Calculated properties

WP2 (#12) | DFT (PBEsol) | unit-cell edge length a: 8.467 Å | b-axis length: 3.151 Å | lattice parameter c: 7.454 Å | ρ_calc: 9.407 g cm⁻³ | average nearest-neighbor distance: 2.381 Å | conventional-cell β: 119.2 deg [lab value: a = 8.49, b = 3.162, c = 7.456 Å (alpha, monoclinic OsGe2-type, single crystal, single-crystal X-ray diffraction, on the paper's own axes), density 9.3 g/cm³ (α)]
V3B2 (#127), (100) surface plane, 8.5 Å film | r2SCAN meta-GGA | average nearest-neighbor distance: 2.030 Å | z_max − z_min of the slab's atomic positions: 7.444 Å | min. internuclear distance: 1.727 Å
2D layered Cs3Sb2I9 | PBE+D3(BJ) (remark: doubtful: it includes the strain energy of another functional's geometry) | formation energy: -1.2 eV/atom
SrLa (#187), (11-20) surface plane, 5.8 Å film | PET-MAD-S 1.6 (machine-learned potential) | specific surface energy: 0.6 J m-2
alpha-cristobalite SiO2, (001) surface plane, 5.2 Å film | DFT-LDA | ionisation energy: 8.0 eV [lab value: SiO2 (amorphous): ionisation energy 9.4 eV]
alpha-cristobalite GeO2 (#92), (001) surface plane, 9.0 Å film | vdW-DF | ionisation energy: 8.0 eV
K4ZnP2 (R-3m), (11-20) surface, 8.4 Å film | HSE06@PBE | conduction band minimum below the vacuum level: 2.3 eV
VSnS4 (#12), ultrathin sheet, 1 layer | HSE06 hybrid DFT | total magnetic moment per atom: 0.2 μB per atom
AlIn5P3As3 (#8) | PW91 (remark: doubtful: the gap is so narrow that the bands may be inverted) | average electron effective mass: 0.03 m_e
AgCl, (110) film, about 10 Å thick, with Au for the outermost Ag | DFT (PBEsol) (remark: doubtful) | workfunction: 5.8 eV
CdS (#194), (11-20) surface plane, 7.6 Å film | DFT (PBE) | average nearest-neighbor distance: 2.642 Å | z_max − z_min of the slab's atomic positions: 7.037 Å | min. internuclear distance: 2.640 Å
ordered Hf0.5Zr0.5S2 (#11), ultrathin sheet, 2 layers | PBE+D3(BJ) | average nearest-neighbor distance: 2.544 Å | thickness d from the bottommost to the topmost atom: 8.694 Å | average interlayer spacing: 5.767 Å
anatase IrO2 (I41/amd), (110) surface, 5.5 Å film | DFT (PBEsol) | conduction band minimum below the vacuum level: 5.6 eV
Co2C (Pnnm) | WC | density of states N(E) averaged over approximately EF ± 0.4 eV: 0.858 states/eV per atom
zinc blende HgTe, (110) surface plane, 11.8 Å film | optB88-vdW (remark: doubtful: it includes the strain energy of another functional's geometry) | specific surface energy: 0.3 J m-2
FeNiB (#46), (010) surface plane, 7.5 Å film | DFT (PBEsol) | specific surface energy: 3.2 J m-2
ordered Cd0.4Zn0.6S0.6Se0.4 (#160), (11-20) surface plane, 6.0 Å film | revTPSS | conduction band minimum below the vacuum level: 3.6 eV
Pd2GeSi (P21/m), (001) surface, 12.6 Å film | DFT-LDA (remark: doubtful: it includes the strain energy of another functional's geometry) | specific surface energy: 1.5 J m-2
Sn2Si3C4Ge (Cm) | DFT (PBEsol) | density of states N(E) averaged over approximately EF ± 0.4 eV: 0.113 states/eV per atom
FeNiB2 (Pmn21) | DFT (PBEsol) | density of states N(E) averaged over approximately EF ± 0.4 eV: 0.484 states/eV per atom
MgHg3SO3 (P3m1) | DFT (PBEsol) (remark: doubtful) | Voigt–Reuss–Hill shear modulus: 5.42 GPa | Hill-averaged Young's modulus: 15.92 GPa | elastic stiffness coefficient c11: 101.0 GPa | elastic stiffness coefficient c12: 82.66 GPa | elastic stiffness coefficient c13: 69.43 GPa | elastic stiffness coefficient c33: 91.84 GPa
CeTe3 (#63), ultrathin sheet, 2 layers | PBE+D3(BJ) | average nearest-neighbor distance: 3.145 Å | thickness d from the bottommost to the topmost atom: 21.56 Å | average interlayer spacing: 12.51 Å
ordered In0.5Ga0.5P (#156) | RPBE (remark: doubtful: it includes the strain energy of another functional's geometry) | formation energy: -0.3 eV/atom
Cu, (001) surface plane, 10.9 Å film | PBEsol+D3(BJ) | workfunction: 4.3 eV [lab value: work function 4.6 eV (single crystal, (001) face)]
CdZn2S3 (#119) | PBEsol+D3(BJ) | computed VBM–CBM gap: 1.4 eV
Sr2TiRuO6 (P4/mmm) | r2SCAN+rVV10 | total magnetic moment per atom: 0.1 μB per atom
alpha-CdSO4 (#31), (100) surface plane, 9.8 Å film | r2SCANh+D4 | ionisation energy: 8.6 eV
PtNi2Cu2Al5 (P3m1), (11-20) surface, 7.9 Å film | DFT (PBE) (remark: doubtful: it includes the strain energy of another functional's geometry) | specific surface energy: 1.5 J m-2
LuBiV2O8 (#82) | AM05 (remark: doubtful) | average electron effective mass: 2.38 m_e
In3PAsSb (P3m1) | PET-OMAD-S (machine-learned potential) | elastic stiffness coefficient c44: 20.44 GPa | VRH Poisson's ratio: 0.306 | Vickers hardness predicted by an empirical model: 3.469 GPa | polycrystalline longitudinal sound velocity: 3.898 km/s | transverse sound velocity vt of the polycrystalline aggregate: 2.060 km/s | elastic-constant Debye temperature TD: 222.5 K
Pb4SnS5 (#71), (010) surface plane, 5.8 Å film | r2SCAN meta-GGA | average nearest-neighbor distance: 2.635 Å | z_max − z_min of the slab's atomic positions: 2.988 Å | min. internuclear distance: 2.554 Å
YScInN3 (#44) | PET-OMat-S (machine-learned potential) | Voigt–Reuss–Hill shear modulus: 93.79 GPa | Hill-averaged Young's modulus: 235.7 GPa | VRH Poisson's ratio: 0.256 | polycrystalline longitudinal sound velocity: 6.835 km/s | transverse sound velocity vt of the polycrystalline aggregate: 3.913 km/s | elastic-constant Debye temperature TD: 548.6 K